Simulation summary

Crystal  Space group  System  Method  Remark  Result  experimental value
anatase (O2Ti)  -  -  r2SCAN+rVV10  -  average volume per atom 11 Å³ per atom  volume = 11.35 Å³/atom (298 K, diffraction)
cubic Mg2Si  -  -  revPBE  -  transverse optical phonon frequency at the Γ point 266 cm⁻¹  zone-centre TO phonon = 267 cm⁻¹ (fluorite, infrared-active F1u mode)
CoLi3MnNiO6  No. 5  -  HSE06+D3  -  lattice parameter along the a axis 4.901 Å; b-axis lattice constant 8.467 Å; unit cell dimension c 4.930 Å; unit-cell angle β 109.49 degrees  -
spinel Co3O4  -  -  r2SCAN+U  without LO-TO splitting  ω_max(Γ) 710 cm⁻¹  highest zone-centre phonon = 691 cm⁻¹ (spinel, 312 K, A1g, Raman-active modes only)
monoclinic F6K3Y  -  -  r2SCAN, harmonic  -  highest Γ-point phonon frequency including LO-TO splitting 470 cm⁻¹  -
Na2O11Ta4  No. 167  -  r2SCAN+rVV10  -  ΔHf -3.0 eV atom⁻¹  -
orpiment (As2S3)  P21/c  -  vdW-DF2  -  P-wave velocity 2.88 km/s; shear sound velocity 1.53 km/s; Debye temperature (ΘD) 150 K  As2S3 (amorphous): longitudinal speed of sound = 2.6 km/s (298 K), transverse speed of sound = 1.49 km/s (290 K), Debye temperature = 171 K (from elastic constants, sound velocities)
cubic CoF3K  -  -  HSE06+D3  -  computed Eg 5.1 eV  -
CaGa2O4  No. 33  -  revPBE  of the electrons alone, at long wavelengths  refractive index n 1.87; refractive index anisotropy (Δn) 0.0464  CaGa2O4 (phase not stated): refractive index = 1.751 (at 589 nm, least principal value)
alpha-P4S3  Pnma  -  hybrid DFT (HSE06)  -  lattice parameter along the a axis 11.234 Å; b-axis lattice constant 9.865 Å; unit cell dimension c 15.893 Å  a = 10.456, b = 9.548, c = 13.625 Å (diffraction, on the paper's own axes)
tetragonal F2Mg  -  -  RPBE  -  elastic constant C33 173 GPa; elastic constant C44 47.2 GPa; elastic constant C66 75.4 GPa  C33 = 204.9 GPa (single crystal, 300 K), C44 = 55.2 GPa (single crystal, 298 K, ultrasonic pulse), C66 = 97.8 GPa (single crystal, 298 K, ultrasonic pulse)
B2 BrTl  -  -  OFR2  -  elastic constant C33 44.8 GPa; elastic constant C44 10.0 GPa; elastic constant C66 10.0 GPa  C44 = 7.56 GPa (cubic, single crystal, 293 K)
UAl3  Pm-3m  -  B3LYP  -  lattice parameter along the a axis 4.349 Å  a = 4.287 Å (cubic)
orthorhombic I  -  lattice parameters and atomic positions from r2SCAN+rVV10  QSGW  -  computed Eg 2.4 eV  band gap = 1.3 eV
AlC2Ti3 MAX phase  -  -  B3LYP  -  average volume per atom 13 Å³ per atom  -
BiO12Pb3V3  No. 9  -  MS2  -  average volume per atom 16 Å³ per atom  -